Computed values

Crystal; Space group; Method; Shear modulus (Hill average) [GPa]; Young's modulus (Hill average) [GPa]; Elastic constant C11 [GPa]; Elastic constant C12 [GPa]; Elastic constant C44 [GPa]; Poisson's ratio (Hill average); measured
Rh; Fm-3m; GFN1-xTB (tight binding); 83.35; 218.5; 295.5; 140.9; 87.65; 0.311; shear modulus = 150 GPa (298 K), Young's modulus = 378.54 GPa, C11 = 413 GPa (single crystal), C12 = 193.5 GPa (single crystal, 300 K), C44 = 184 GPa (fcc, 300 K), Poisson's ratio = 0.26 (fcc, 293 K)